First-principles data

Q: What does PBEsol give for LaAl2As2 (P-3m1)?
A: The N(E) within ~0.2 eV of EF is 0.586 states/eV per atom, the intraband plasma frequency ωp (isotropic average) is 5.152 eV, the ωp (basal plane) is 5.548 eV, the ωp ∥ c is 4.252 eV, the ρ × λ (directional average) is 11.75 10⁻¹⁶ Ω m² and the ρλ figure of merit for basal-plane transport is 10.04 10⁻¹⁶ Ω m².

Q: What does HSE06@PBE give for TlYS2 (R-3m) (on the lattice of KYS2)?
A: The calculated band gap Eg is 2.02 eV.

Experimentally, unstrained AlAs (F-43m) has a band gap of 2.13 eV (indirect).
Task: estimate the GW (G₀W₀@PBE) result for AlAs (under biaxial strain of -1.5% in the (001) plane).
Answer: calculated band gap Eg 1.89 eV

Q: What does r2SCAN give for rock-salt CaS (Fm-3m) (at a pressure of 2 GPa)?
A: The conduction-band effective mass is 0.40 m0.

In the lab, unstrained BP (F-43m) shows a volume of 11.77 Å³/atom (diffraction).
Q: What does SevenNet-0 (machine-learned potential) give for wurtzite BP (under biaxial strain of -2.4% in the (11-20) plane)?
A: The volume is 11.4 A^3/atom.

Q: What does r2SCAN give for LaAuGe (P6_3mc) (under biaxial strain of +1.5% in the (0001) plane)?
A: The strain energy is 5.192 meV/atom and the average in-plane stress (tensile positive) is 2.417 GPa.

Task: estimate the SevenNet-0 (machine-learned potential) result for NbCo2Al (P4/mmm).
Answer: elastic stiffness c44 46.88 GPa, VRH Poisson's ratio 0.405, vL (polycrystal) 6.139 km/s, polycrystalline transverse sound velocity 2.457 km/s and elastic-constant Debye temperature TD 351.4 K

Q: What does PBEsol give for D022 TiAl3 (I4/mmm)?
A: The N(E) within ~0.2 eV of EF is 0.430 states/eV per atom, the average vF is 4.643 10⁵ m/s, the intraband plasma frequency ωp (isotropic average) is 4.257 eV, the ωp (basal plane) is 4.387 eV, the ωp ∥ c is 3.984 eV and the ρ × λ (directional average) is 14.32 10⁻¹⁶ Ω m².

Q: What does PBEsol give for Cd2TeS (Cm)?
A: The compression modulus is 49 GPa.

Q: What does PBEsol give for Ta2VN3 (P-62m)?
A: The elastic stiffness c33 is 695.7 GPa, the elastic stiffness c44 is 193.6 GPa, the intraband plasma frequency ωp (isotropic average) is 2.939 eV, the ωp (basal plane) is 2.917 eV, the ωp ∥ c is 2.981 eV and the ρ × λ (directional average) is 25.14 10⁻¹⁶ Ω m².

Q: What does PBE give for fluorite-type LaH2 (Fm-3m) (remark: without LO-TO splitting)?
A: The highest phonon wavenumber at q = 0 (without LO–TO splitting) is 936 cm⁻¹.

In experiments on unstrained GeTe (R3m), the shear modulus is 20 GPa (resonant ultrasound spectroscopy at room temperature) and the Young's modulus is 50.9 GPa (resonant ultrasound spectroscopy at room temperature).
Task: estimate the PBEsol result for alpha-GeTe (R3m) (under biaxial strain of +1% in the (0001) plane).
Answer: isotropic shear modulus μ (Hill approximation) 30.21 GPa, Hill-averaged Young's modulus 73.16 GPa, elastic stiffness c11 101.1 GPa, elastic stiffness c12 16.85 GPa and elastic stiffness c13 24.72 GPa

Q: What does PBEsol give for B2 PdCu (uniaxial [110] strain of -2%)?
A: The average vF is 3.646 10⁵ m/s, the intraband plasma frequency ωp (isotropic average) is 5.896 eV, the ρ × λ (directional average) is 8.944 10⁻¹⁶ Ω m², the strain energy is 2.052 meV/atom and the uniaxial normal stress (compression negative) is -2.202 GPa.

Q: What does WC give for K2CaC2O6 (R-3m) (remark: doubtful: it includes the strain energy of another functional's geometry)?
A: The E_f is -2.09 eV atom⁻¹.

Task: estimate the PET-OMAD-S (machine-learned potential) result for ScCuSn (F-43m).
Answer: E_f -0.61 eV atom⁻¹

Experimentally, unstrained Mg2Si (Fm-3m) has a band gap of 0.77 eV (extrapolated to 0 K).
Task: estimate the HSE03 result for Mg2Si (Fm-3m) (+2.4% uniaxial strain along [111], other dimensions held).
Answer: calculated band gap Eg 0.39 eV

Task: estimate the PET-OMAD-S (machine-learned potential) result for NbVB (P3m1).
Answer: E_f -0.22 eV atom⁻¹

In the lab, AgBr (Fm-3m) shows a volume of 24.04 Å³/atom (diffraction).
Q: What does GFN1-xTB (tight binding) give for AgBr (F-43m)?
A: The volume is 31.6 A^3/atom.

Q: What does r2SCAN give for T2-MgAl2C2 (at a pressure of 8 GPa)?
A: The hole effective mass (harmonic mean over directions) is 0.604 m0.

Measurements on Sn (Fd-3m) at ambient pressure find a volume of 34.19 Å³/atom (diffraction).
Q: What does PET-OMat-S (machine-learned potential) give for α-Sn (at a pressure of 0.5 GPa)?
A: The volume is 36.3 A^3/atom.

Task: estimate the PBEsol result for Cd2SSe (P-4m2).
Answer: a 4.215 Å, c 5.961 Å, density 5.267 g/cm^3, average nearest-neighbour interatomic distance 2.561 Å, minimum distance from Cd to its nearest neighbors 2.540 Å and distance from cadmium to the furthest atom in its first coordination sphere 2.624 Å

Measurements on ZrN (Fm-3m) find a resistivity of 14 μΩ cm (298 K).
Q: What does PBEsol give for rock-salt ZrN (Fm-3m)?
A: The ρ(300 K) is 11.3 μΩ·cm.

Q: What does PET-OMAD-S (machine-learned potential) give for Al3GaP4 (P-43m)?
A: The isotropic shear modulus μ (Hill approximation) is 43.40 GPa, the Hill-averaged Young's modulus is 110.6 GPa, the maximum phonon frequency at Γ (simulation cell) is 429.7 cm⁻¹, the GaP–AlP mixing energy (F-43m endmembers as reference) is 2.882 meV/atom, the VRH Poisson's ratio is 0.275 and the calculated Vickers hardness (empirical relation) is 6.554 GPa.

Task: estimate the AM05 result for BaCa3S4 (Pm-3m).
Answer: CaS–BaS mixing energy (Fm-3m endmembers as reference) 109.4 meV/atom